DFT results

monoclinic Cd2ZnPbSSe3 [Pm] | HSE06 hybrid DFT | theoretical density: 5.631 g/cc | average nearest-neighbor distance: 2.562 Å | lattice parameter a: 6.296 Å | unit cell dimension b: 4.232 Å | lattice parameter c: 8.527 Å | lattice angle β of the conventional cell: 95.93 °
monoclinic GeSiN2O [Pc], substitutional phosphorus on the nitrogen site (site 1 of 4), on 1 of 16 sublattice sites | DFT (PBEsol) (remark: doubtful: the cell isn't fully relaxed) | substitutional energy: 3.4 eV
orthorhombic Ta3HfSi2 [Fmm2], neutral carbon interstitial, 36-atom supercell, elemental reference states | PET-MAD-S 1.6 (machine-learned potential) | formation enthalpy: 0.7 eV
AlPSiS, nanosheet | WC (remark: doubtful) | ionization potential: 6.0 eV
orthorhombic AgNaN2O4 [Fdd2] | r2SCAN meta-GGA | lattice parameter a: 7.413 Å | unit cell dimension b: 11.02 Å | lattice parameter c: 10.59 Å | theoretical density: 3.422 g/cc | average nearest-neighbor distance: 1.522 Å | shortest interatomic distance d_min: 1.261 Å [observed: a = 7.913, b = 10.857, c = 10.721 Å (diffraction, on the paper's own axes), density 3.26 g/cm³ (II, 298 K)]
ReOF2, neutral vacancy on the rhenium sublattice in a sheet, 32-atom supercell | HSE06 hybrid DFT (remark: doubtful) | WF: 7.4 eV
triclinic CoBaP2O7 [P-1], substitutional silicon on the phosphorus site (site 1 of 2), on 1 of 12 sublattice sites | DFT (PBEsol) | total spin moment m_s of the cell: 19 μ_B | maximum local spin moment: 2.613 μ_B
rhombohedral HgSiO3 [R-3c] | MACE-MPA-0 (machine-learned potential) | second-order elastic constant C44: 57.23 GPa | highest Gamma-point phonon wavenumber of the calculated cell: 728.2 cm⁻¹ | polycrystalline Poisson's ratio ν (Hill average): 0.339 | longitudinal wave velocity of the polycrystalline aggregate: 5.917 km/s | isotropic aggregate V_S: 2.923 km/s | elastic Debye temperature θ_D: 452.2 K
orthorhombic PtRu2Zr6Si6 [Immm] | r2SCAN meta-GGA | theoretical density: 7.337 g/cc | average nearest-neighbor distance: 2.558 Å | lattice parameter a: 5.315 Å | unit cell dimension b: 8.273 Å | lattice parameter c: 11.46 Å | average distance between Ru and its 4 nearest neighbours: 2.394 Å
rhombohedral Bi3SnLa8Te4 [R-3m], neutral vacancy on the lanthanum sublattice (next to 3 Bi and 3 Te), 32-atom supercell | r2SCAN+rVV10 | electronic DOS in a window of about ±0.4 eV centered on the Fermi energy: 0.291 states/eV per atom
tetragonal Pd12Mn3Sb [P4/mmm], neutral vacancy on the palladium sublattice (site 1 of 5), 32-atom supercell, elemental reference states | DFT (PBEsol) | formation enthalpy: 1.8 eV
BeAg2SnS4 [I-4], (100) surface, 5.6 Å film | DFT (PBEsol) | surface energy σ: 0.6 J/m^2
monoclinic Fe2Sr2BaSi4O14 [C2] | r2SCAN meta-GGA | maximum local spin moment: 4.157 μ_B
rhombohedral SiBiTe3 [R-3] | rVV10 | formation enthalpy: -0.2 eV/atom
Hf3STe5 [P3m1], Sb substituting for Te (site 5 of 5), 1 in 20 | optB88-vdW (remark: doubtful: it includes the strain energy of another functional's geometry) | substitutional energy: 1.5 eV
tetragonal Cr2WTiN2 [P4mm], (110) face, 8.3 Å slab | OFR2 | WF: 3.8 eV
rhombohedral Pt2HfS6 [R-3], nanosheet, 1L | GW (G0W0 from PBEsol) | calculated energy band gap: 2.8 eV
Nb4GaC2 [R-3m] | HSEsol | electronic DOS in a window of about ±0.4 eV centered on the Fermi energy: 0.340 states/eV per atom
NiO [Fm-3m], Au substituting for Ni, 6.25% Au | r2SCAN+rVV10 (remark: not the ground state) | total spin moment m_s of the cell: 29 μ_B | maximum local spin moment: 1.701 μ_B
tetragonal AuIrHf4 [P4/mmm], substitutional indium on the gold site, with 11.1% indium | DFT (PBEsol) | electronic DOS in a window of about ±0.4 eV centered on the Fermi energy: 0.585 states/eV per atom
orthorhombic TaLuN2O [Fmmm] | r2SCAN meta-GGA | formation enthalpy: -2.1 eV/atom
tetragonal PbSr2BaO5 [P-42m] | HSE06 hybrid DFT | formation enthalpy: -2.1 eV/atom
trigonal ZrP2O6F2 [P-3m1], nanosheet, 2-layer stack | SevenNet-0+D3(BJ) (machine-learned potential) | cleaving energy: 0.3 J/m^2
Mg3Cu8Zn [Cm], Li substituting for Cu (site 3 of 4), 1 in 24 | DFT (PBEsol) | substitutional energy: 0.2 eV
rhombohedral GaCuAu2Sc4 [R-3m], (11-20) face, 7.0 Å slab | r2SCAN meta-GGA | average nearest-neighbor distance: 2.797 Å | film thickness measured between the outermost atomic centers: 5.400 Å | shortest interatomic distance d_min: 2.681 Å
tetragonal Sn5RhLa [P4/mmm], substitutional antimony on the tin site (11-fold site), on 1 of 20 sublattice sites | HSE06 hybrid DFT (remark: doubtful: the cells may differ in a second way, such as a distortion that only some of them made, so their differences needn't come from the stated change) | electronic DOS in a window of about ±0.4 eV centered on the Fermi energy: 0.356 states/eV per atom
tetragonal InCo2U2 [P4/mbm], (100) face, 3.7 Å slab | DFT-LDA | WF: 3.6 eV
NaCl-type SnTe, substitutional sulfur on the tellurium site, with 6.25% sulfur | HSE06 hybrid DFT | calculated widest DOS gap near the Fermi level E_F: 0.255 eV [observed: undoped SnTe (NaCl type, Fm-3m): band gap 0.18 eV (300 K)]
monoclinic In3Pd7 [C2/m] | r2SCAN meta-GGA | electronic DOS in a window of about ±0.2 eV centered on the Fermi energy: 0.276 states/eV per atom
monoclinic InCsBr2 [C2/c], (001) face, 13.3 Å slab | sX-LDA | ionization potential: 4.8 eV
rhombohedral NiV3Ta2 [R-3m], neutral vacancy on the tantalum sublattice, 24-atom supercell, elemental reference states | DFT (PBEsol) | formation enthalpy: 4.4 eV
monoclinic Al2Ga3As5 [C2/m] | v2-sregTM | electronic DOS in a window of about ±0.4 eV centered on the Fermi energy: 0.448 states/eV per atom